Simulation summary

compound & space group & functional & longitudinal speed of sound [km/s] & transverse speed of sound [km/s] & Debye temperature [K] & observed \\
\hline
Co₃YB₂ & P6/mmm, no. 191 & r²SCAN+D3 & 7.35 & 4.38 & 656 & Debye temperature = 573 K (calorimetric, specific heat) \\
L12 In₃Yb & - & BEEF-vdW & 2.89 & 1.70 & 188 & - \\
pyrite FeS₂ & - & vdW-DF-cx & 8.46 & 5.33 & 742 & longitudinal speed of sound = 7.87 km/s (from the elastic moduli and density), transverse speed of sound = 5.05 km/s (pyrite), Debye temperature = 630 K (calorimetric, Debye fit near T/theta = 0.3) \\
Os₂KO₆ & Fd3̄m, no. 227 & optB86b-vdW & 6.06 & 3.52 & 476 & Debye temperature = 280 K (β-pyrochlore) \\
ThCr2Si2-type Pd₂BaAs₂ & - & LAK & 3.91 & 2.11 & 247 & Pd2BaAs2 (ThCr2Si2-type tetragonal, I4/mmm): Debye temperature = 144 K (single crystal, calorimetric, specific heat) \\
Ag & - & RPBE & 3.32 & 1.57 & 195 & longitudinal speed of sound = 3.65 km/s (isotropic), transverse speed of sound = 1610 m/s (298 K), Debye temperature = 215 K (fcc, 298 K) \\
antifluorite PbMg₂ & - & GGA-PBE & 3.56 & 2.10 & 228 & Debye temperature = 274 K \\
Mo & - & BEEF-vdW & 6.44 & 3.45 & 455 & longitudinal speed of sound = 6.3 km/s, transverse speed of sound = 3497 m/s (bcc, polycrystal), Debye temperature = 460 K (calorimetric, natural isotopic composition) \\